First-principles data

Task: estimate the r2SCAN+rVV10 result for monoclinic NbSe2I2 in C2/m.
Answer: computed E_g 1.2 eV

Task: estimate the HSEsol result for Ruddlesden–Popper Cs2SnI2Cl2.
Answer: computed E_g 1.9 eV
Experimentally, it has an optical gap of 2.62 eV (powder, diffuse reflectance).

Q: What does HSE06 give for rhombohedral tungsten ditelluride in R3m?
A: The computed E_g is 1.4 eV.
In the lab, WTe2 (Pmn21) shows a band gap of 0.07 eV (nanostructure, 1 layer, micro-focus laser ARPES at 30-40 K).

Task: estimate the HSE06+D3 result for Na2TiSe3 in C2/m.
Answer: computed E_g 1.5 eV

Q: What does PBE give for rhombohedral CeSmRh4In2 in R-3m (remark: 4f levels left out)?
A: The computed E_g is 0.0 eV.

Q: What does PBE give for hexagonal CsTbSe2 in P63/mmc (remark: 4f levels left out)?
A: The computed E_g is 1.9 eV.

Task: estimate the HSE06 result for rhombohedral ordered Cs0.5Rb1.5O in R-3m.
Answer: computed E_g 1.2 eV

Q: What does r²SCAN give for Co2Pt8Be in P4/mmm?
A: The computed E_g is 0.0 eV.

Q: What does HSE06 give for Ra4Ba2Au3As3 in I4/mmm?
A: The computed E_g is 1.0 eV.

Q: What does PBE give for tetragonal Co2Th3Te4 in I-42d?
A: The computed E_g is 0.0 eV.

Q: What does HSE06 give for NaMo3S6 in P6322?
A: The computed E_g is 0.0 eV.

Q: What does r²SCAN give for cubic EuPtGe in P213?
A: The computed E_g is 0.0 eV.
Experiment gives EuPtGe (P213) a band gap of 0 eV (metallic, no gap).

Q: What does r²SCAN give for orthorhombic NaBaH3 in Imma?
A: The computed E_g is 3.0 eV.

Task: estimate the HSE06 result for rhombohedral LaAlH6 in R-3m.
Answer: computed E_g 3.4 eV

Q: What does HSEsol give for monoclinic potassium hexachloroplumbate in P21/c?
A: The computed E_g is 3.0 eV.

Q: What does HSE06 give for tetragonal strontium zirconate in I4/mcm?
A: The computed E_g is 5.2 eV.

Task: estimate the HSE06 result for trigonal SrLaO2F in P3m1.
Answer: computed E_g 5.5 eV

Task: estimate the HSE06 result for K2MnSe2 in Ibam.
Answer: computed E_g 3.2 eV

Q: What does r²SCAN give for rhombohedral SrCeN2 in R-3m?
A: The computed E_g is 1.4 eV.

Q: What does HSE06 give for cubic Rb2NaScF6 in Fm-3m?
A: The computed E_g is 9.4 eV.

Task: estimate the r2SCAN+D4 result for triclinic (S4)(AsF6)2 in P-1.
Answer: computed E_g 2.7 eV

Task: estimate the r²SCAN result for orthorhombic W2Re4B3 in Pbcn.
Answer: computed E_g 0.0 eV

Q: What does HSE06 give for tetragonal lithium carbonate in P42mc?
A: The computed E_g is 6.9 eV.
In experiments on Li2CO3 (C2/c), the optical gap is 7.5 eV (roughly, between 7.1 and 7.6 eV by the onset's assumed shape, at 295 K, by reflection electron energy loss spectroscopy).

Q: What does HSE06 give for orthorhombic Rb2AgAuF8 in Fmmm?
A: The computed E_g is 3.5 eV.

Q: What does r²SCAN give for tetragonal Li2EuSiSe4 in I-42m?
A: The computed E_g is 0.7 eV.

Task: estimate the HSE06 result for CaNbF7 in Pmmn.
Answer: computed E_g 6.8 eV

Task: estimate the evGW0 result for monoclinic Pd3S4Br2 in C2/m.
Answer: computed E_g 1.2 eV

Task: estimate the HSEsol result for orthorhombic ditellurium chloride in Pnma.
Answer: computed E_g 1.0 eV

Q: What does DD-RSH-CAM with spin-orbit coupling give for monoclinic Sn3Se2Br2 in C2/m?
A: The computed E_g is 1.0 eV.

Q: What does HSE06 give for orthorhombic copper silver selenide in Cmcm?
A: The computed E_g is 0.7 eV.

Task: estimate the DD-r2SCANH result for CaCO3 in P212121.
Answer: computed E_g 9.6 eV

Task: estimate the r²SCAN result for monoclinic NaGaSn5 in C2.
Answer: computed E_g 0.5 eV